Calculations on tetragonal Al₄CuAg (P4/mmm) with rev-vdW-DF2 yield a N(E) within ~0.4 eV of EF of 0.269 states/eV per atom.

Calculations on antifluorite lithium oxide with PBEsol (remark: without LO-TO splitting) yield a top zone-centre optical mode of 539 cm⁻¹. When Li2O (Fm-3m) is measured, the highest zone-centre phonon is 520 cm⁻¹ (antifluorite, powder, Raman spectroscopy).

Calculations on In2Al5As6Sb (R3m) (-2.25% biaxial strain in the (0001) plane, other dimensions held) with r2SCAN yield a mean NN distance of 2.475 Å, a d_min(Sb–first shell) of 2.619 Å and a distance from Sb to its farthest first-shell neighbor of 2.684 Å.

Calculations on orthorhombic Pd₃Sr₂ (Immm) with optB86b-vdW yield a N(E) within ~0.2 eV of EF of 0.362 states/eV per atom.

Calculations on monoclinic Pd₂TlRbCs₂S₄ (Cm) with r2SCAN yield a computed Eg of 1.36 eV.

Calculations on rhombohedral ordered Cd₀.₂₅Hg₀.₇₅Te (R3m) with PBEsol yield a min. optical phonon freq. at Γ (imag. as negative) of 18.36 cm⁻¹ and an in-plane (⊥ c) lattice thermal conductivity at room temperature of 1.820 W/m·K.

Calculations on hexagonal Cu₂Rb₂SeTe (P6̄m2) with OFR2 yield a mean atomic volume of 27.7 Å^3/atom.

With optB88-vdW, we obtain for Ti2WIn (P4/mmm) a mean atomic volume of 17.5 Å^3/atom.

With r2SCAN, we obtain for orthorhombic MgCaTe₂ (Cmcm) a mean atomic volume of 32.2 Å^3/atom.

With r2SCAN, we obtain for orthorhombic PbCs₂ClI₃Br₂ (Fmm2) a mass density of 4.600 g cm⁻³, a mean NN distance of 3.060 Å, a lattice parameter a of 11.23 Å, a b of 11.64 Å, a cell parameter along the c axis of 11.58 Å and a mean nearest-neighbour (NN) separation for bromine of 2.765 Å.

With PET-OMAD-S (machine-learned potential), we obtain for cubic IrRu₃Sc₄ (Im3̄m) a polycrystalline shear wave velocity of 2.618 km s⁻¹ and a Debye temperature ΘD from the average sound velocity of 347.1 K.

Calculations on tetragonal Zn₂CdMgS₄ (I4̄) with PBEsol yield a longitudinal sound speed in the polycrystalline material of 5.116 km s⁻¹, a polycrystalline shear wave velocity of 2.519 km s⁻¹ and a Debye temperature ΘD from the average sound velocity of 303.9 K.

Calculations on orthorhombic Al₃InPSb₃ (Pmm2) with HSE06 (remark: without LO-TO splitting) yield a top zone-centre optical mode of 378 cm⁻¹.

With BEEF-vdW, we obtain for rhombohedral PtFe₂Mn (R3̄m) (remark: not the ground state) a N(E) within ~0.2 eV of EF of 0.786 states/eV per atom, an average vF of 3.464 10⁵ m/s, a spin polarization near the Fermi level of -36.35 % and a largest local spin magnetic moment μ_spin of 3.189 μB.

Calculations on trigonal Be₂CaAs₂ (P3̄m1) with GW (G0W0 from r2SCAN) yield a computed minimum direct band gap of 2.554 eV.

Calculations on orthorhombic Cu₂AgPS₄ (Pmn2₁) with r2SCAN yield a computed minimum direct band gap of 1.674 eV.

With HISS, we obtain for orthorhombic MgCaSrAsP (Cmc2₁) a mean atomic volume of 25.5 Å^3/atom.

Calculations on CsScS2 (R-3m) with TASK yield a hole conductivity effective mass (directional harmonic mean) of 0.602 mₑ.

With OFR2, we obtain for cubic SbRh₃ (Pm3̄m) (+1.2% equibiaxial strain in (001)) a N(E) within ~0.2 eV of EF of 0.553 states/eV per atom, an average vF of 3.295 10⁵ m/s, an elastic strain energy of 4.155 meV/atom and a mean in-plane stress (negative in compression) of 4.027 GPa.

Calculations on tetragonal ZrMgN₂ (I4₁/amd) (-1% equibiaxial strain in (001)) with HSE06 yield a computed minimum direct band gap of 1.653 eV.

With MS0, we obtain for orthorhombic Si₇C (Amm2) (-3% equibiaxial strain in (010)) a N(E) within ~0.2 eV of EF of 0.088 states/eV per atom.

Calculations on cubic C (carbon) (Fd3̄m) (+3.38% shear deformation between [001] and [110]) with N12 (remark: without LO-TO splitting) yield a top zone-centre optical mode of 1335 cm⁻¹. As measured, unstrained C (diamond, Fd-3m) has a highest zone-centre phonon of 1332 cm⁻¹ (single crystal, T2g, Raman).

With mTASK, we obtain for orthorhombic P₂S₃ (diphosphorus trisulfide) (Pnma) a hole conductivity effective mass (directional harmonic mean) of 0.666 mₑ.

With r2SCAN, we obtain for CaLa2Se3 (P-3m1) a ρλ along the c-axis of 96.45 10⁻¹⁶ Ω m².

Calculations on cubic Si₄C₃Ge (P4̄3m) with WC+SOC yield a N(E) within ~0.2 eV of EF of 0.132 states/eV per atom.

Calculations on rhombohedral Ga₇P₂As₅ (R3m) with HSE06 yield a computed Eg of 1.68 eV.

With PBEsol, we obtain for Au2AsPO8 (C2) (+1.2% uniaxial strain along [010]) a mean atomic volume of 15.2 Å^3/atom.

Calculations on ZrTiSe4Br4 (C2) with r2SCAN+D3(BJ) yield an average distance from the Se site to its first coordination shell of 2.303 Å.

Calculations on rhombohedral Sn₄Cu₂Bi (R3̄m) with HSE06 (remark: doubtful) yield a N(E) within ~0.2 eV of EF of 0.357 states/eV per atom.

With PBEsol, we obtain for In2BAlSb2P2 (P1) a hole conductivity effective mass (directional harmonic mean) of 0.114 mₑ.

Calculations on rhombohedral LaNaSSe (R3m) with r2SCANh yield a mean atomic volume of 27.0 Å^3/atom.

With OFR2, we obtain for cubic VCsAs₂ (Fd3̄m) a computed Eg of 0.00 eV.